Calculated properties

According to DFT-PBEsol, TaZr₂N₃ (I4/mmm) has a V/N of 11 Å3/atom.

At the rev-vdW-DF2 level, ZrSeS (P3̄m1) shows a V/N of 24 Å3/atom.

According to DFT (r2SCAN), Cu₃AsSe₄ (I4̄2m) has a V/N of 21 Å3/atom.

According to DFT-PBE, AuCu₉Ga₂ (P3m1) (+0.8% isotropic strain within the (0001) plane) has a V/N of 14 Å3/atom.

According to PBE+D4, AlBAs2 (Amm2) has a V/N of 20 Å3/atom.

At the BLYP+D3(BJ) level, ordered GaSe₀.₇₅S₀.₂₅ (R3m) (-1.6% isotropic strain within the (0001) plane) shows a V/N of 23 Å3/atom.

According to rigid-ion Morse (force field), Ca2ZrSnO6 (Pmm2) has a V/N of 14 Å3/atom.

According to MACE-MPA-0 (machine-learned potential), CaH₁₂O₆Br₂ (P321) has a V/N of 11 Å3/atom. Measurements on it find a volume of 11.04 Å³/atom (diffraction).

According to PET-OMat-S (machine-learned potential), Ta2NbVO10 (Pm) (+1% biaxial strain in the (100) plane) has a V/N of 14 Å3/atom.

According to PBE+D3(BJ)-ATM, rutile germanium oxide (P4₂/mnm) (+1% isotropic strain within the (001) plane) has a V/N of 10 Å3/atom. In the lab, unstrained GeO2 (P42/mnm) shows a volume of 9.21 Å³/atom (diffraction).

According to rev-vdW-DF2, WSbCl (P6̄m2) has a V/N of 21 Å3/atom.

At the rev-vdW-DF2 level, Sc₂Ge₂Se₂S₃ (P3m1) shows a V/N of 22 Å3/atom.